Rh in I4/mmm by TPSS -> calculated energy band gap 0.00 eV; vs expt.: Rh (phase not stated): band gap = 0 eV (a metal, no gap)
GaAl2B2As5 in R3m by HSE06 hybrid DFT -> calculated energy band gap 1.00 eV
RbK3Zn2As2H2 in Pm by evGW@r2SCAN -> calculated energy band gap 3.22 eV
Ag4CuGaAs in P4/mmm by DFT (PBEsol) -> calculated energy band gap 0.00 eV
GaAs in P63/mmc by HSE06 hybrid DFT -> calculated energy band gap 0.00 eV; vs expt.: GaAs (phase not stated): band gap = 1.43 eV (near room temperature)
NaRbS in P42/mmc by PBEsol+D3 -> calculated energy band gap 1.58 eV
Sn2GePb5 in Cmm2, +1% biaxial strain in the (001) plane by DFT (PBEsol) -> calculated energy band gap 0.00 eV
ScBiV2O8 in I-4m2 by GW (G0W0@PBE) -> calculated energy band gap 3.90 eV
TiSi3C4 in P-4m2, under 8 GPa by r2SCAN meta-GGA -> calculated energy band gap 1.30 eV
CsAgCl2 in R-3m by GLLB-SC -> calculated energy band gap 7.26 eV; vs expt.: CsAgCl2 (Cmcm): optical gap = 4.17 eV (powder, UV-vis spectrum)
LiGaSSe in I212121, (010) in-plane biaxial strain of -1% by HSE06 hybrid DFT -> calculated energy band gap 3.69 eV
SrCaNCl in R3m by HSE06 hybrid DFT -> calculated energy band gap 3.19 eV
BaAu2Si2 in Fmmm by r2SCAN meta-GGA -> calculated energy band gap 0.00 eV
Zn2Ga2S5 in P-3m1 by HSE06+D3 -> calculated energy band gap 2.04 eV
ordered ScAgAl0.25In0.75 in Imm2 by HSE06 hybrid DFT -> calculated energy band gap 0.00 eV
MgCdSSe in Pmm2, at 1.5 GPa by HSE06 hybrid DFT -> calculated energy band gap 2.72 eV